WC predicts that rhombohedral Bi2FeAlO6 (R3) (remark: not the ground state) has a maximum atom-resolved spin moment of 3.657 μ_B.
Stillinger-Weber (force field) predicts that HgZnSSe (R3m) (-1% biaxial strain in the (0001) plane) has an atomic volume of 23.5 Å³ per atom.
DFT (PBE) gives tetragonal Ba2FeNbO6 (P4/mmm) a magnetization M of 0.42 μB/atom.
DFT (PBEsol) predicts that tetragonal BaPbTiSnO6 (I-4) has an atomic volume of 13.0 Å³ per atom.
PBE+D3(BJ) gives LiSi2N3 (Cmc21) (+1.12% shear strain between [100] and [001]) an E(ε) − E(0) of 0.397 meV atom⁻¹ and a τ of 1.180 GPa.
DFT-LDA predicts that Co (Fm-3m) (remark: doubtful) has a D(E) averaged from about 0.2 eV below to about 0.2 eV above EF of 1.302 states/eV per atom, a spin polarization P close to the Fermi level of -49.83 %, a C44 of 183.5 GPa, a VRH Poisson's ratio of 0.297 and an aggregate compressional wave velocity VP of 6.722 km/s. In experiments on it, the C44 is 92 GPa (298 K) and the Poisson's ratio is 0.337 (β (fcc), 298 K). In experiments on Co (P63/mmc), the longitudinal speed of sound is 5.732 km/s.
DFT (PBEsol) predicts that orthorhombic Nb2WMoO8 (Pmmm) has a D(E) averaged from about 0.4 eV below to about 0.4 eV above EF of 0.463 states/eV per atom.
DFT (PBEsol) predicts that hexagonal WN (P6_3/mmc) has a D(E) averaged from about 0.2 eV below to about 0.2 eV above EF of 0.320 states/eV per atom.
WC predicts that hexagonal close-packed Ir (at 10 GPa) (remark: doubtful) has an average electron speed at the Fermi level of 5.480 10⁵ m/s.
SevenNet-l3i5+D3(BJ) (machine-learned potential) gives rhombohedral ScZnInO4 (R3m) (-2.4% uniaxial strain along [11-20], other dimensions held) (remark: without LO-TO splitting) a highest optical phonon frequency at Γ of 632 cm⁻¹.
DFT (PBE) gives monoclinic Pd2Ni2PtSi3 (Pm) an atomic volume of 14.0 Å³ per atom.
r2SCAN meta-GGA gives tetragonal WSe2 (P4_2/mnm) a computed band gap of 0.00 eV. As measured, WSe2 (P63/mmc) has a band gap of 1.16 eV (single crystal, indirect, photocurrent spectroscopy).
DFT-LDA predicts that CoNiGeSi (P4mm) has a computed band gap of 0.00 eV.
optB88-vdW predicts that YOI (P4/nmm) has an atomic volume of 24.0 Å³ per atom.
DFT (PBEsol) predicts that rhombohedral Li2SbNbO6 (R-3) has a CBM effective mass of 0.71 m_0.
PET-OMat-S (machine-learned potential) gives hexagonal ordered Ta0.4Nb0.6N (P-6m2) (-0.8% biaxial strain in the (0001) plane) an atomic volume of 10.9 Å³ per atom.
DFT-LDA gives Zr2Ti2Si3Ge (Pm) (+2.4% biaxial strain in the (100) plane) an atomic volume of 16.3 Å³ per atom.
PET-MAD-S 1.6 (machine-learned potential) predicts that half-Heusler HfNiSn (F-43m) (-4.5% uniaxial strain along [111]) has a minimum optical phonon frequency ω_min at the Γ point (imaginary modes negative) of 175.3 cm⁻¹.
rev-vdW-DF2 gives trigonal Ge2Sb2S5 (P-3m1) an atomic volume of 22.3 Å³ per atom.
DFT (PBE) gives CoNiGe2 (P21) (on the lattice of CoPdGe2) a D(E) averaged from about 0.2 eV below to about 0.2 eV above EF of 0.548 states/eV per atom.
HSE06 hybrid DFT predicts that hexagonal CO2 (P6_222) (at 9 GPa) has a computed Eg^dir of 8.829 eV.
DFT (PBE) gives MgLa6Al (P4/mmm) (+1% uniaxial strain along [001]) a D(E) averaged from about 0.2 eV below to about 0.2 eV above EF of 1.192 states/eV per atom.
PET-OMAD-S (machine-learned potential) predicts that a 2D sheet of GaSe has a minimum optical phonon frequency ω_min at the Γ point (imaginary modes negative) of 49.61 cm⁻¹.
optB88-vdW predicts that monoclinic TlTi5S8 (C2/m) (+1.2% biaxial strain in the (001) plane) has a D(E) averaged from about 0.4 eV below to about 0.4 eV above EF of 0.666 states/eV per atom.